Calculations on FeMnSSe (space group R3m) (+2.4% (10-10) biaxial strain, out-of-plane dimension fixed) with vdW-DF yield an average vF of 2.749 10⁵ m/s and a highest spin magnetic moment among all atomic sites of 3.758 Bohr magnetons. With DFT (r2SCAN), we obtain for HfWO4 (space group Pmn21) a density of states within about 0.4 eV of the Fermi energy of 0.351 states/eV per atom. With revPBE+U, we obtain for CdZnTe2 (space group P3m1) (at 1.5 GPa) a theoretical Eg^dir of 0.896 eV. Calculations on HfTiGe2 (space group Pmma) (+3% biaxial strain in the (001) plane) with DFT-PBEsol yield a density of states within about 0.2 eV of the Fermi energy of 0.481 states/eV per atom and a mean in-plane stress (negative in compression) of 5.245 GPa. As measured, SnO2 (P42/mnm) has a volume of 11.92 Å³/atom (diffraction). With PBE+U, we obtain for SnO2 (tin dioxide) (space group P42/nmc) a V/N of 11.9 Å³/atom. Calculations on TiCo (space group Pm-3m) with DFT-PBEsol yield a magnetic moment per atom of 0.34 μ_B/atom. Calculations on Sb4PO4Cl (space group C2/m) with DFT-PBE yield an average Sb-site bond length (first coordination sphere) of 2.252 Å. Calculations on SnHfSi2O8 (space group P3m1) (same cell size and shape as SnGeSi2O8) with DFT-PBEsol (remark: doubtful) yield a mh* (harmonic average over directions) of 2.204 m0. With PW91, we obtain for antiperovskite Ca3SbN (ε = +2% along [110], all other strain components zero) a theoretical energy gap of 0.44 eV. With DFT-PBE, we obtain for a free-standing 2D crystal of Ge2PBr (uniaxially strained by +1.2% along a shortest lattice vector) a mh* (harmonic average over directions) of 0.390 m0, a strain energy Es of 0.873 meV/atom and a 2D uniaxial stress σ (positive in tension) of 1.088 N/m. Experimentally, InSe (rhombohedral, R3m) has a smallest direct gap of 1.35 eV. Calculations on monoclinic InSe (space group C2/m) with PBE+D3(BJ) yield a theoretical Eg^dir of 1.014 eV. Calculations on a free-standing 2D crystal of VTe2 (vanadium ditelluride) (same cell size and shape as MoTe2) with DFT-PBEsol yield a frequency of the lowest Γ-point optical mode (negative values denote imaginary frequencies) of 89.37 cm-1.